Task: estimate the r²SCAN result for BaO$_2$Zn [#63].
Answer: shear modulus μ 49 GPa and elastic modulus 126 GPa

Task: estimate the r²SCAN result for LaO$_{11}$Sr$_2$Ta$_3$ [#71].
Answer: shear modulus μ 73 GPa and elastic modulus 185 GPa

Task: estimate the r²SCAN+U+rVV10 result for inverse spinel Fe$_2$NiO$_4$ [#91].
Answer: shear modulus μ 75 GPa and elastic modulus 199 GPa
Experiment gives Fe2NiO4 (Fd-3m) a shear modulus of 73.4 GPa (polycrystal, 298 K) and a Young's modulus of 180 GPa.

Task: estimate the r²SCAN result for Zr2BeAs [P21/m].
Answer: shear modulus μ 95 GPa and elastic modulus 233 GPa

Q: What does r²SCAN give for GeMnPd [#189]?
A: The shear modulus μ is 36 GPa and the elastic modulus is 99 GPa.

Q: What does r²SCAN+rVV10 give for Ag$_2$GeMgSe$_4$ [#82]?
A: The shear modulus μ is 12 GPa and the elastic modulus is 34 GPa.

Task: estimate the r²SCAN result for C14 ZrFe2 [P63/mmc].
Answer: shear modulus μ 82 GPa and elastic modulus 205 GPa
In experiments on ZrFe2 (Fd-3m), the shear modulus is 75.6 GPa (longitudinal and transverse sound velocities) and the Young's modulus is 186 GPa (polycrystal, sound velocities).

Task: estimate the r²SCAN result for tetragonal RuTa.
Answer: shear modulus μ 81 GPa and elastic modulus 220 GPa
In experiments on it, the Young's modulus is 250 GPa (L1_0).

Q: What does r²SCAN give for Al$_2$Co$_{15}$Pr$_2$ [#166]?
A: The shear modulus μ is 51 GPa and the elastic modulus is 138 GPa.

Q: What does r²SCAN give for Ga$_3$Nb$_4$Ta [#140]?
A: The shear modulus μ is 90 GPa and the elastic modulus is 230 GPa.

Task: estimate the r²SCAN result for A15 AuTa$_3$.
Answer: shear modulus μ 83 GPa and elastic modulus 220 GPa

Q: What does PBEsol give for Bi$_2$CuO$_4$ [#130]?
A: The shear modulus μ is 28 GPa and the elastic modulus is 74 GPa.

Q: What does r²SCAN give for Al$_2$Cu$_3$ [#166]?
A: The shear modulus μ is 50 GPa and the elastic modulus is 134 GPa.
Experimentally, Al2Cu3 (δ) has a Young's modulus of 174.4 GPa (nanoindentation).

Q: What does r²SCAN give for Nb3Te [P4/nmm]?
A: The shear modulus μ is 23 GPa and the elastic modulus is 60 GPa.

Task: estimate the r²SCAN result for Be$_{35}$MoO$_{36}$ [#156].
Answer: shear modulus μ 146 GPa and elastic modulus 360 GPa

Q: What does r²SCAN give for NaMg30AlO32 [P4/mmm]?
A: The shear modulus μ is 134 GPa and the elastic modulus is 316 GPa.

Task: estimate the r²SCAN+rVV10 result for Ag$_2$HgS$_3$SeSi [#7].
Answer: shear modulus μ 13 GPa and elastic modulus 36 GPa

Q: What does r²SCAN+rVV10 give for LiSn3 [I4/mmm]?
A: The shear modulus μ is 7 GPa and the elastic modulus is 21 GPa.

Q: What does r²SCAN+U+rVV10 give for perovskite O$_3$SmV?
A: The shear modulus μ is 87 GPa and the elastic modulus is 229 GPa.

Q: What does r²SCAN give for Y3Au3Sb4 [I-43d]?
A: The shear modulus μ is 42 GPa and the elastic modulus is 109 GPa.

Task: estimate the r²SCAN+rVV10 result for MoSe$_8$W$_3$ [#187].
Answer: shear modulus μ 37 GPa and elastic modulus 90 GPa

Q: What does r²SCAN give for GaNa$_3$S$_3$ [#14]?
A: The shear modulus μ is 11 GPa and the elastic modulus is 30 GPa.

Q: What does r²SCAN give for C$_3$La$_2$N$_6$ [#167]?
A: The shear modulus μ is 13 GPa and the elastic modulus is 37 GPa.

Task: estimate the r²SCAN result for Ba$_2$DyO$_{11}$V$_3$ [#14].
Answer: shear modulus μ 28 GPa and elastic modulus 75 GPa

Task: estimate the r²SCAN result for Al$_3$Pt$_9$Sm$_2$ [#15].
Answer: shear modulus μ 55 GPa and elastic modulus 150 GPa

Task: estimate the r²SCAN result for AsLuSe [#62].
Answer: shear modulus μ 55 GPa and elastic modulus 135 GPa

Q: What does r²SCAN give for Cu$_2$Ge$_2$Li$_5$ [#164]?
A: The shear modulus μ is 40 GPa and the elastic modulus is 93 GPa.

Task: estimate the r²SCAN result for As$_4$Pd$_7$Y$_3$ [#12].
Answer: shear modulus μ 47 GPa and elastic modulus 126 GPa

Task: estimate the r²SCAN result for Th3AsN3 [R-3].
Answer: shear modulus μ 50 GPa and elastic modulus 129 GPa

Task: estimate the r²SCAN result for C$_4$TaV$_5$ [#12].
Answer: shear modulus μ 123 GPa and elastic modulus 315 GPa

Q: What does r²SCAN give for LiNb$_3$O$_8$ [#14]?
A: The shear modulus μ is 61 GPa and the elastic modulus is 154 GPa.

Task: estimate the r²SCAN result for MoTa$_6$W$_3$ [#11].
Answer: shear modulus μ 64 GPa and elastic modulus 176 GPa